| Compound | Symmetry | System | Functional | Remark | Result | measured |
|---|---|---|---|---|---|---|
| HfZrN2 | C2/m | +3% uniaxial strain along [001], other dimensions held | BLYP | - | average DOS within approximately ±0.2 eV of the Fermi level 0.259 states/eV per atom | - |
| Mn₂Co₂N | Cmmm, no. 65 | +1.5% shear, axes [010] and [100] | PET-OMat-S (machine-learned potential) | - | total energy per atom referenced to zero strain 0.603 meV/atom; shear stress 1.254 GPa | - |
| In₄Ga₂PAs₅ | C2, no. 5 | (001)-plane biaxial strain: -0.75% | SevenNet-0 (machine-learned potential) | - | total energy per atom referenced to zero strain 0.657 meV/atom; average in-plane stress (tensile positive) -0.523 GPa | - |
| ReO3-type WO₃ | - | under biaxial strain of +1.5% in the (001) plane, other dimensions fixed | DFT (PBE) | - | calculated energy gap 0.51 eV | unstrained WO3 (P21/c): band gap = 2.7 eV (indirect) |
| In₄Ga₂P₃Sb₃ | Cm, no. 8 | - | DFT (PBE) | doubtful: it includes the strain energy of another functional's geometry | enthalpy of formation -0.15 eV/atom | - |
| Al3Ga3P2As4 | Cm | - | PET-OMat-S (machine-learned potential) | - | Debye characteristic temperature from elastic data 378.2 K | - |
| B2 MnRh | - | - | DFT (PBEsol) | - | spin polarization near the Fermi level 75.77 %; Voigt–Reuss–Hill shear modulus 94.89 GPa; isotropic Young's modulus in the Voigt–Reuss–Hill (VRH) scheme 246.8 GPa; single-crystal elastic constant C11 290.4 GPa; single-crystal elastic constant C12 164.2 GPa; single-crystal elastic constant C44 124.7 GPa | - |
| YAl3N4 | Cmmm | +3% biaxial strain in the (001) plane | PBE0@PBE | - | calculated energy gap 3.66 eV | - |
| NaMn2O4 | Pnma | - | PBE+U | - | enthalpy of formation -1.99 eV/atom | - |
| Ge2Ga2Te5 | P-3m1 | -2.4% biaxial strain in the (0001) plane | r²SCAN+rVV10 | - | lattice strain perpendicular to the (0001) planes 2.017 % | - |
| SnTi₂O₆ | C2, no. 5 | - | DFT (PBEsol) | - | cell parameter a 9.861 Å; cell parameter along the b axis 5.557 Å; unit-cell parameter c 6.160 Å; density ρ 3.054 g/cm3; average nearest-neighbour interatomic distance 1.819 Å; conventional unit cell angle β 90.64 deg | - |
| fluorite-type CoSi₂ | Fm3̄m, no. 225 | +3% strain applied along the [110] axis | GFN1-xTB (tight binding) | - | total energy per atom referenced to zero strain 5.472 meV/atom; uniaxial stress (+ tensile, − compressive) 4.458 GPa | - |
| Pd₃Ni₃GeSi₂ | P6̄, no. 174 | - | PET-OMat-S (machine-learned potential) | - | enthalpy of formation -0.57 eV/atom | - |
| Ga₂O₃ | Ia3̄, no. 206 | - | DFT (PBEsol) | - | V/N 10.0 Å³/atom | Ga2O3 (C2/m): volume = 10.44 Å³/atom (273 K, diffraction) |
| In2Ga2P2SbAs | Cm | - | DFT (PBEsol) | - | enthalpy of formation -0.19 eV/atom | - |
| antiperovskite MgCNi₃ | - | - | DFT (PBE) | - | average DOS within approximately ±0.2 eV of the Fermi level 0.877 states/eV per atom; direction-averaged Drude plasma frequency 3.280 eV; ⟨ρλ⟩ (orientational average) 11.56 10⁻¹⁶ Ω m² | plasma energy = 2.11 eV (polycrystal, 300 K, Drude-Lorentz fit to infrared conductivity) |
| Ba₂ZnS₃ | P6̄, no. 174 | - | DFT (PBE) | - | V/N 36.4 Å³/atom | Ba2ZnS3 (Pnma): volume = 26.74 Å³/atom (diffraction) |
| fluorite CdF2 | Fm-3m | at 12 GPa | rSCAN | - | conduction-band effective mass 0.40 m_0 | CdF2 (Fm-3m) at ambient pressure: electron mass = 0.4 m_e |
| Pb2SnTiO6 | Fm-3m | -2.25% biaxial strain in the (001) plane | DFT (PBE) | - | conduction-band effective mass 0.26 m_0 | - |
| NbMo | Pm3̄m, no. 221 | - | DFT (PBEsol) | - | average DOS within approximately ±0.2 eV of the Fermi level 0.584 states/eV per atom; Fermi-surface average of vF 8.494 10⁵ m/s; direction-averaged Drude plasma frequency 8.489 eV; ⟨ρλ⟩ (orientational average) 6.223 10⁻¹⁶ Ω m² | - |
| Hg2PbSnS4 | Cmmm | - | HSEsol | - | calculated energy gap 0.00 eV | - |
| ordered Mg₂Sn₀.₅Si₀.₅O₄ | F4̄3m, no. 216 | - | MACE-MPA-0 (machine-learned potential) | - | Voigt–Reuss–Hill shear modulus 80.66 GPa; isotropic Young's modulus in the Voigt–Reuss–Hill (VRH) scheme 206.8 GPa; single-crystal elastic constant C11 238.2 GPa; single-crystal elastic constant C12 117.6 GPa; single-crystal elastic constant C44 98.02 GPa; Hill-averaged Poisson ratio 0.282 | - |
| Sr2HfSnO6 | I4/m | -3% uniaxial strain along [110] | DFT (PBE) | - | calculated energy gap 4.02 eV | - |
| ordered In₀.₄Ga₀.₆P₀.₄As₀.₆ | Cm, no. 8 | - | DFT (PBEsol) | - | cell parameter a 13.44 Å; cell parameter along the b axis 4.057 Å; unit-cell parameter c 9.950 Å; density ρ 5.096 g/cm3; average nearest-neighbour interatomic distance 2.433 Å; conventional unit cell angle β 119.4 deg | - |